DFT results

DFT (LDA) run on Ti2ZnN (P63/mmc) finished: DOS within ~0.2 eV of EF = 0.565 states/eV per atom
SCAN run on Pt2Ge (P6_3/mmc, #194), fixed Ni2Ge cell finished: DOS within ~0.2 eV of EF = 0.381 states/eV per atom
WC run on PdPtFe6 (Fm-3m, #225), uniaxial strain ε = +1.5% along [001] finished: DOS within ~0.2 eV of EF = 1.049 states/eV per atom, spin polarisation in the vicinity of the Fermi level = -67.20 %, largest on-site spin moment = 2.702 Bohr magnetons, ΔE vs. the undeformed cell = 0.506 meV/atom, uniaxial stress (+ tensile, − compressive) = 0.878 GPa
DFT-r2SCAN run on Hf8Zn (I4/mmm) finished: DOS within ~0.2 eV of EF = 0.881 states/eV per atom
DFT-r2SCAN run on Fe2Mn3Pt2Ni (Pmm2), +3% biaxial strain in the (001) plane, other dimensions held finished: DOS within ~0.2 eV of EF = 0.734 states/eV per atom, spin polarisation in the vicinity of the Fermi level = -56.18 %, largest on-site spin moment = 3.660 Bohr magnetons
DFT-r2SCAN run on Co2MoTi3 (P-3m1, #164) finished: DOS within ~0.2 eV of EF = 0.484 states/eV per atom
DFT (LDA) run on SrTi2HfO6 (P4/mmm), at 6 GPa finished: DOS within ~0.2 eV of EF = 0.424 states/eV per atom
DFT-PBEsol run on Rh6Ru2Cr (C2/m, #12), (001) plane strained biaxially by -1.2% finished: DOS within ~0.2 eV of EF = 1.077 states/eV per atom, ΔE vs. the undeformed cell = 7.703 meV/atom, ⟨σ∥⟩ (tension positive) = -7.961 GPa
HSE12 run on Rh2GaAs (Pmc21) finished: DOS within ~0.2 eV of EF = 0.251 states/eV per atom
DFT (LDA) run on Pt2NiSi3 (R3m) finished: DOS within ~0.2 eV of EF = 0.391 states/eV per atom
vdW-DF-C09 run on CdNbI4 (C2/m, #12) (remark: doubtful: a missing or small moment may come from starting with too little spin, or none) finished: DOS within ~0.2 eV of EF = 0.717 states/eV per atom
DFT-PBEsol run on PdMn (P4/mmm, #123), P = 6 GPa (remark: not the ground state; doubtful: the average over energy may be far from the value at the Fermi level itself, and can even change the other way) finished: DOS within ~0.2 eV of EF = 0.535 states/eV per atom
WC run on hcp nickel (P6_3/mmc, #194) finished: DOS within ~0.2 eV of EF = 1.980 states/eV per atom, mean magnitude of the group velocity on the Fermi surface = 2.163 10⁵ m/s, spin polarisation in the vicinity of the Fermi level = -82.68 %, largest on-site spin moment = 0.658 Bohr magnetons; vs measured: Ni (Fm-3m): ordered moment = 0.62 μB (for Ni, neutron scattering)
revTPSS run on NbTaAs2 (Cm, #8) finished: DOS within ~0.2 eV of EF = 0.522 states/eV per atom
mBEEF run on Co4PdNi (Cm) finished: DOS within ~0.2 eV of EF = 0.741 states/eV per atom, spin polarisation in the vicinity of the Fermi level = -63.97 %, largest on-site spin moment = 1.938 Bohr magnetons
DFT-HSE06 run on Ta (tantalum metal) (Im-3m, #229) finished: DOS within ~0.2 eV of EF = 1.067 states/eV per atom, mean magnitude of the group velocity on the Fermi surface = 7.098 10⁵ m/s
r2SCAN+SOC run on Zr2W2N3 (C2/m), +1.6% uniaxial strain along [100], other dimensions held finished: DOS within ~0.2 eV of EF = 0.246 states/eV per atom
DFT-HSE06 run on Ga2AsTe (P6_3/mmc, #194) (remark: doubtful) finished: DOS within ~0.2 eV of EF = 0.295 states/eV per atom
r2SCAN-L run on Sn2In3Ni4Sb (P3m1, #156), (0001) in-plane biaxial strain of -3.6%, no out-of-plane cell relaxation finished: DOS within ~0.2 eV of EF = 0.350 states/eV per atom
DFT-r2SCAN run on NiAgCu5 (R3m), -1% biaxial strain in the (0001) plane finished: DOS within ~0.2 eV of EF = 0.416 states/eV per atom, ΔE vs. the undeformed cell = 2.240 meV/atom, ⟨σ∥⟩ (tension positive) = -3.184 GPa
OFR2 run on ZrSn2Se5Te (P3m1, #156), fixed Sn2TiSe5Te cell finished: DOS within ~0.2 eV of EF = 0.161 states/eV per atom
DFT-PBEsol run on SnGaPt6 (Fm-3m, #225), P = 6 GPa finished: DOS within ~0.2 eV of EF = 0.476 states/eV per atom
SOGGA11 run on Pd2YGe2 (P4/nmm, #129) finished: DOS within ~0.2 eV of EF = 0.511 states/eV per atom
DFT-r2SCAN run on PdAg2Ba (Cmcm, #63), (100) plane strained biaxially by +1.6% finished: DOS within ~0.2 eV of EF = 0.348 states/eV per atom, ΔE vs. the undeformed cell = 1.937 meV/atom, ⟨σ∥⟩ (tension positive) = 0.908 GPa